DFT-PBEsol gives B-V2O5 (C2/c) a lowest Γ-point phonon frequency excluding acoustic modes (imaginary reported as negative) of 112.3 cm^-1, a mean electronic dielectric constant ε_∞ of 9.142 and a long-wavelength index of refraction (isotropic average) of 3.024. Experimentally, V2O5 (Pmmn) has an electronic permittivity of 4 and a refractive index of 2.42.
DFT-PBEsol gives RbKPtH2 (R3m) a calculated lowest direct band-gap energy E_dir of 2.215 eV.
DFT-PBEsol gives CsNbO3 (P4mm) (remark: without LO-TO splitting) a highest optical phonon frequency at Γ of 857 cm^-1.
HISS predicts that ZrIr2In (I4/mmm) has a calculated E_gap of 0.0 eV.
SCAN predicts that Hf4Si3GeS4 (I-42m) has a calculated E_gap of 0.0 eV.
rVV10 predicts that solid hydrogen peroxide (HO) (P41212) (at 8 GPa) has a calculated E_gap of 4.4 eV.
hybrid DFT (HSE06) gives TiMo2Si2C5 (R3m) ((0001) plane strained biaxially by -1%) a volume of 11 Å³/atom.
DFT (r2SCAN) gives K2CdSnO4 (I-4) a formation energy per atom of -1.6 eV/atom.
DFT-PBEsol gives CrB-type VB (Cmcm) a DOS near E_F (about ±0.2 eV) of 0.304 states/eV per atom and an average electron speed at the Fermi level of 4.035 10⁵ m/s.
vdW-DF3-opt2 gives CaPd2Sn (P4/mmm) a volume of 19 Å³/atom.
DFT (r2SCAN) predicts that HfZr2GeO8 (P-42m) has a formation energy per atom of -3.3 eV/atom.
PET-OMat-S (machine-learned potential) predicts that C15 TaV2 has a volume of 15 Å³/atom. Measurements on it find a volume of 15.29 Å³/atom (diffraction).
LMBJ gives MgLa2TiO6 (R-3) a calculated lowest direct band-gap energy E_dir of 4.226 eV.
DFT (r2SCAN) predicts that CaWO4 (I4_1/a) (applied [001]–[110] shear of +2.25%) (remark: without LO-TO splitting) has a highest optical phonon frequency at Γ of 925 cm^-1. As measured, unstrained CaWO4 (I41/a) has a highest zone-centre phonon of 910 cm⁻¹ (spontaneous Raman).
PET-OMat-S (machine-learned potential) predicts that Nb3W2Mo (P2/m) has a lowest Γ-point phonon frequency excluding acoustic modes (imaginary reported as negative) of 101.0 cm^-1.
hybrid DFT (HSE06) gives BaZnBO3F (P-6) (+2% biaxial strain in the (11-20) plane) a calculated lowest direct band-gap energy E_dir of 5.897 eV.